First-principles data

formula & space group & method & volume [A^3/atom] & expt. \\
\hline
Cd4P2I3 & Pbca & vdW-DF2 & 32.9 & volume 28.83 Å³/atom (diffraction) \\